triclinic BeV2O6 (beryllium vanadium oxide) [P-1, #2], element: Li / r2SCAN+U / mean binding energy of Li in the voids: 3.02 eV / mean voltage on filling with Li: 3.02 V / swelling on filling with Li: -8.5 % / Li atoms taken up per formula unit: 1 / energy above rivals once filled with Li: 83 meV per atom
tetragonal Pr7BiO8I8 [P4mm, #99] / r²SCAN / volume: 27.0 Å³/atom
tetragonal Ti2Al5Ge (titanium aluminum germanide) [P-4m2, #115], (0 0 1) surface plane / r²SCAN / surface energy: 1.78 J/m2
monoclinic Cu2CdSiS4 [Pc, #7] / r²SCAN / energy of formation: -0.63 eV/atom
cubic intermetallic Ta24Os5Ir3 [Im-3, #204] / r²SCAN / volume: 16.9 Å³/atom
monoclinic Nb2Mo2O11 (niobium molybdenum oxide) [P21/c, #14] / HSE06 / calculated least direct gap: 3.23 eV
rhombohedral MnHfO3 (manganese hafnium oxide) [R3c, #161], (01-15) surface plane / r2SCAN+U (remark: may be polar) / surface energy: 1.62 J/m2
TlAgCd2Se4 [I-4] / r²SCAN / net moment: 0.00 μB/atom
orthorhombic Li6AcSb3 (lithium actinium antimonide) [Immm, #71] / r2SCAN+rVV10 / energy of formation: -0.76 eV/atom
CsDySe2 [R-3m] / r2SCAN+rVV10 / volume: 31.8 Å³/atom
rhombohedral RbErS2 (rubidium erbium sulfide) [R-3m, #166], elements: metals / r²SCAN / energy of the cheapest swap of two unlike atoms: 4.17 eV
CaZrBi2 [P-3m1] / r2SCAN+rVV10 / volume: 30.1 Å³/atom
orthorhombic SrGe6N8 [Imm2, #44] / r²SCAN / bulk modulus: 119 GPa
Al3GeP2 [I-4m2] / PBEsol / shear modulus: 34 GPa / Young's modulus: 88 GPa
monoclinic Cs2MgS3 (cesium magnesium sulfide) [P21/c, #14] / r2SCAN+rVV10 / energy of formation: -1.31 eV/atom
trigonal ZrBe2C2 (zirconium beryllium carbide) [P-3m1, #164] / r²SCAN / bulk modulus: 216 GPa
monoclinic Rb3(SH)2(SeH) [P21/c, #14] / r2SCAN+rVV10 / volume: 26.5 Å³/atom
orthorhombic BiCu2SbSe2S2 [Pmn21, #31] / r2SCAN+D4 / calculated band gap: 0.69 eV
orthorhombic CuGa2TaN4 (copper gallium tantalum nitride) [Pmn21, #31] / r²SCAN / net moment: 0.00 μB/atom
cubic Mg6SnSe8 (magnesium tin selenide) [Fm-3m, #225] / r2SCAN+rVV10 / energy of formation: -1.26 eV/atom
zircon-type lutetium arsenate / HSE06 / volume: 12.7 Å³/atom; vs lab value: volume 12.53 Å³/atom (diffraction)
NiHfW3O12 [R-3] / HSE06 / calculated band gap: 5.27 eV
rhombohedral Sr3Sc4O9 (strontium scandium oxide) [R3, #146], (02-27) surface plane / r²SCAN / surface energy: 1.19 J/m2
tetragonal intermetallic KTi2W3In2 [P4/nmm, #129] / r2SCAN+rVV10 / energy of formation: -0.04 eV/atom